chalcopyrite CdGeAs<sub>2</sub> | PET-OMat-S (machine-learned potential) | volume per atom: 26 A^3/atom
VCrGaC (P3m1), P3m1 order with 17% unlike pairs | r²SCAN | volume per atom: 11 A^3/atom
Sc4PdNi3 (R-3m), -1% biaxial strain in the (0001) plane | r²SCAN | volume per atom: 16 A^3/atom
InNiMg<sub>5</sub> (P4/mmm) | r²SCAN | volume per atom: 20 A^3/atom
Hg<sub>2</sub>PbTe<sub>3</sub> (P-3m1) | GGA-PBEsol | volume per atom: 29 A^3/atom
V2Al5Fe (P-4m2) | MACE-MPA-0 (machine-learned potential) (remark: not the ground state) | volume per atom: 14 A^3/atom
CaAsP2 (P-1) | r²SCAN | volume per atom: 22 A^3/atom
Ta3Co5 (Cmmm) | EAM (force field) (remark: doubtful: it relaxed to a cell whose proportions differ from the given one's by over 8%) | volume per atom: 13 A^3/atom
TiHf<sub>2</sub>S<sub>2</sub>Se<sub>4</sub> (P3m1) | HSE06+D3 | volume per atom: 24 A^3/atom
high-temperature hexagonal Al<sub>2</sub>BaO<sub>4</sub>, +2.4% uniaxial strain parallel to [0001] | r²SCAN | volume per atom: 15 A^3/atom [measured: unstrained Al2BaO4 (P6322): volume = 14.88 Å³/atom (diffraction)]
Al<sub>6</sub>NbTi (Cmme), at 8 GPa | MACE-MPA-0 (machine-learned potential) | volume per atom: 15 A^3/atom
BiSbSeTe<sub>2</sub> (C2), at 2 GPa | GGA-PBEsol (remark: doubtful: the k-mesh, or the interpolation on it, may be too coarse) | volume per atom: 28 A^3/atom
BiBa<sub>2</sub>AsO<sub>6</sub> (Fm-3m) | rMS-RPBEl | volume per atom: 15 A^3/atom
Co<sub>3</sub>ZrHf<sub>2</sub> (P4/mmm) | GGA-PBEsol | volume per atom: 15 A^3/atom
PbCdSnTe3 (P3m1) | GGA-PBEsol | volume per atom: 30 A^3/atom
GeSi13 (Cm), +1.6% uniaxial strain along [010] | PET-OMAD-S (machine-learned potential) | volume per atom: 20 A^3/atom
MoFeCa<sub>2</sub>O<sub>6</sub> (Fm-3m) | mBEEF | volume per atom: 12 A^3/atom [measured: MoFeCa2O6 (P21/c): volume = 11.52 Å³/atom (diffraction)]
Cd<sub>6</sub>S<sub>2</sub>SeTe<sub>3</sub> (P3m1) | HSE | volume per atom: 31 A^3/atom
Na2TaBiSe6 (R-3) | GGA-PBEsol | volume per atom: 26 A^3/atom
dolomite CaMgC2O6 (R-3), +1.6% uniaxial strain along [11-20] | PET-OMAD-S (machine-learned potential) | volume per atom: 11 A^3/atom [measured: unstrained CaMgC2O6 (R-3): volume = 10.67 Å³/atom (297 K, diffraction)]
Pd<sub>11</sub>Mn<sub>3</sub> (C2/m) | GGA-PBEsol | volume per atom: 14 A^3/atom
Ti3CrCN (Amm2), spins up-up-down | GGA-PBEsol | volume per atom: 12 A^3/atom
Nd6Ni2In (Immm) | GGA-PBE | volume per atom: 28 A^3/atom
GaTi<sub>2</sub>SmN (P4/mmm), at 3 GPa | GGA-PBEsol | volume per atom: 16 A^3/atom
Ga<sub>2</sub>MnS<sub>2</sub>Se<sub>2</sub> (P1) | LC-ωPBE | volume per atom: 23 A^3/atom
Ni<sub>2</sub>ZrMg (P4/mmm), ordered P4/mmm structure with 33% unlike-atom pairs | GGA-PBEsol | volume per atom: 15 A^3/atom
MnHf<sub>2</sub>S<sub>4</sub> (C2/m) | r²SCAN | volume per atom: 19 A^3/atom
La<sub>3</sub>AsS<sub>3</sub> (P2<sub>1</sub>/m) | HSE | volume per atom: 29 A^3/atom
IrAsF6 (R-3) | r²SCAN | volume per atom: 13 A^3/atom
Au<sub>2</sub>Cu<sub>2</sub>Mg<sub>6</sub>Ba (Amm2) | GGA-PBEsol | volume per atom: 21 A^3/atom
Si2CGe (Pmc21), -0.5% biaxial strain in the (100) plane | GGA-PBEsol | volume per atom: 15 A^3/atom
GaMn<sub>2</sub>WB<sub>4</sub> (Pmmm) | LDA | volume per atom: 9 A^3/atom